Calculated properties

r2SCAN+rVV10 run on Pb4CuSe2Te3 (space group I4mm) finished: volume = 29 Å³ per atom
OFR2 run on Sr2Pd4ZnSi3 (space group P-4m2) finished: density of states within about 0.2 eV of the Fermi level = 0.505 states/eV per atom
PBEsol run on Au6Mn5 intermetallic (space group Immm), at 4 GPa finished: lattice constant a = 4.290 Å, lattice constant b = 6.355 Å, lattice constant c = 12.56 Å, density = 14.12 g/cm³, mean distance to the nearest neighbour = 2.633 Å, shortest distance from Au to its first shell of neighbours = 2.577 Å
r2SCAN run on TaNbW2Ru4Co8 (space group I4mm) finished: volume = 13 Å³ per atom
rev-vdW-DF2 run on tungsten oxytetrabromide (space group I4), -0.75% biaxial strain in the (001) plane finished: hole mass (harmonic mean over directions) = 0.656 m_e, energy relative to the unstrained cell = 0.379 meV/atom, mean in-plane stress, positive in tension = -0.242 GPa
MS2 run on zirconium tungsten germanide ZrWGe (space group P4/nmm) (remark: doubtful: it includes the strain energy of another functional's geometry) finished: formation energy = -0.5 eV per atom
PBEsol run on hafnium niobium fluoride HfNbF6 (space group I4/mmm) finished: volume = 18 Å³ per atom
BEEF-vdW run on magnesium cadmium oxide MgCdO2 (space group Pmmn) finished: mean electron effective mass = 0.21 electron masses
vdW-DF-C09 run on NaBaHgBi intermetallic (space group F-43m), +1.5% biaxial strain in the (111) plane, other dimensions held finished: calculated smallest direct gap = 0.632 eV
PBEsol run on MnFe2Si (space group Fm-3m) finished: formation energy = -0.4 eV per atom
PBEsol run on Ca6Si2NF (space group Fm-3m) finished: volume = 21 Å³ per atom
EAM (force field) run on Ti2Co3NiAl10 (space group Amm2), +0.8% uniaxial strain along [010] (remark: doubtful: it relaxed to a cell whose proportions differ from the given one's by over 8%) finished: volume = 15 Å³ per atom
r2SCAN run on Sn3Ge7Si2 (space group Cm), -2% biaxial strain in the (010) plane finished: lattice constant a = 15.12 Å, lattice constant b = 4.151 Å, lattice constant c = 9.686 Å, density = 5.230 g/cm³, mean distance to the nearest neighbour = 2.459 Å, shortest distance from Ge to its first shell of neighbours = 2.368 Å
r2SCAN run on Ba6SSe3Te2 (space group C2/m), -2.4% biaxial strain in the (100) plane finished: volume = 37 Å³ per atom
PBEsol run on rubidium gallium hafnium oxide RbGaHf2O6 (space group P4/mmm), at 2.5 GPa finished: volume = 14 Å³ per atom
revPBE0 run on Au4Ga4TeSe7 (space group Pm) finished: calculated band gap = 2.5 eV
PBEsol run on lanthanum scandium gallium oxide La2ScGaO6 (space group C2/m) finished: hole mass (harmonic mean over directions) = 1.252 m_e
PBEsol run on Sb5BP6 (space group C2/m) finished: volume = 21 Å³ per atom
v2-sregTM run on Cd2Sn4Se5Te (space group P3m1) finished: density of states within about 0.4 eV of the Fermi level = 0.083 states/eV per atom
r2SCAN run on cesium rhodium nickel sulfide Cs2Rh2NiS4 (space group Cmme), -2.4% biaxial strain in the (001) plane, other dimensions held finished: energy relative to the unstrained cell = 7.942 meV/atom, mean in-plane stress, positive in tension = -2.061 GPa
PBEsol run on potassium silver ruthenium chloride KAgRuCl6 (space group P312) finished: formation energy = -0.9 eV per atom
r2SCAN run on ruthenium arsenide Ru3As (space group Pm-3n), on the lattice of Fe3As finished: density of states within about 0.2 eV of the Fermi level = 1.203 states/eV per atom
MACE-MPA-0 (machine-learned potential) run on CuNb2Sb3 (space group P-4m2) (remark: without LO-TO splitting) finished: highest zone-center phonon frequency = 194 cm⁻¹
PBEsol run on scheelite yttrium niobate, at 2 GPa finished: volume = 12 Å³ per atom [experimental value: YNbO4 (C2/c) at ambient pressure: volume 12.36 Å³/atom (diffraction)]
HSE06 run on CrFe2Al intermetallic (space group P4/mmm) (remark: without LO-TO splitting) finished: highest zone-center phonon frequency = 409 cm⁻¹
r2SCAN run on YCo intermetallic (space group P63/mmc) finished: volume = 21 Å³ per atom
WC run on rubidium gold germanide Rb3AuGe4 (space group Pmmn) finished: calculated band gap = 0.9 eV
HSE06+D3(BJ) run on HfTi2S4Se2 (space group P-3m1) finished: calculated smallest direct gap = 0.832 eV
r2SCAN run on NiFe intermetallic (space group Pm-3m) finished: density = 8.289 g/cm³, mean distance to the nearest neighbour = 2.461 Å, lattice constant a = 2.842 Å, shortest distance from Ni to another atom = 2.461 Å [experimental value: NiFe (tetrataenite, P4/mmm): density 8.28 g/cm³]
PBEsol run on Ga6AlP6As (space group R3m) finished: calculated smallest direct gap = 1.294 eV
r2SCAN+D3(BJ) run on C14H8S2 (space group P21/c) (remark: doubtful: the cell isn't fully relaxed) finished: volume = 11 Å³ per atom
HISS run on PtPd2Zn6 intermetallic (space group C2/m) finished: calculated band gap = 0.0 eV